DFT results

Crystal & Symmetry & Case & Functional & Remark & Result & expt. \\
\hline
beta-MoB & Cmcm, No. 63 & - & r2SCAN meta-GGA & - & calculated energy band gap 0.00 eV & band gap = 0 eV (β, metallic, no gap) \\
tetragonal TaHfC2 & P4/mmm, No. 123 & 1/1 superlattice & PET-OMat-S (machine-learned potential) & - & Hill-averaged shear modulus GH 193.1 GPa; E_Hill 468.2 GPa; Poisson's ratio (Hill) 0.212; longitudinal sound velocity vl (polycrystalline) 6.260 km/s; transverse acoustic velocity vT in polycrystalline form 3.783 km/s; Debye temperature from elastic constants 547.0 K & TaHfC2 (alloy, Fm-3m): Young's modulus = 523.8 GPa \\
tetragonal GaInN2 & P-4m2, No. 115 & - & DFT (PBEsol) & without LO-TO splitting & maximum zone-center phonon frequency (no LO-TO splitting) 611 cm-1 & - \\
hexagonal MoNb2CN2 & P-6m2, No. 187 & - & DFT (PBE) & - & V/N 10.9 Å³ per atom & - \\
trigonal CuPtIrRu & P3m1, No. 156 & - & r2SCAN meta-GGA & - & min. optical phonon freq. at Γ (imag. as negative) 56.11 cm-1 & - \\
InAl2N3 & I-4m2 & -4.5% biaxial strain in the (001) plane & DFT-LDA & doubtful & hole effective mass (harmonic mean over directions) 0.921 m_0 & - \\
hexagonal ZnMgO2 & P-6m2, No. 187 & - & DFT-LDA & - & calculated energy band gap 1.33 eV & Mg0.5Zn0.5O (alloy): band gap = 4.5 eV (film, metastable solid solution) \\
NiAs-type CuSn & - & under 4 GPa & DFT (PBEsol) & - & min. optical phonon freq. at Γ (imag. as negative) 126.6 cm-1; basal-plane ρe-ph at 300 K 4.510 micro-ohm cm; c-axis resistivity due to electron-phonon scattering at 300 K 5.959 micro-ohm cm; electron-phonon coupling strength λ 0.292; mean free path of electrons at 300 K 19.02 nm & - \\
zinc blende CdSe & - & +0.5% equibiaxial strain in (001) & DFT (PBEsol) & - & bulk elastic modulus 50 GPa & unstrained CdSe (P63mc): bulk modulus = 53 GPa \\
cubic Ru2TiLu & Fm-3m, No. 225 & - & DFT (PBEsol) & - & mass per unit volume 11.14 g/cc; average nearest-neighbor distance ⟨dNN⟩ 2.740 Å; a-axis length 6.329 Å; average distance from Lu to its 8 nearest neighbors 2.740 Å; average distance from Ti to its 8 nearest neighbors 2.740 Å & - \\
NbZrN2 & P-6m2 & - & WC & - & V/N 11.1 Å³ per atom & - \\
tetragonal Al2RuCo & P4/mmm, No. 123 & 1/1 superlattice & PET-OMat-S (machine-learned potential) & - & E_f -0.61 eV/atom & - \\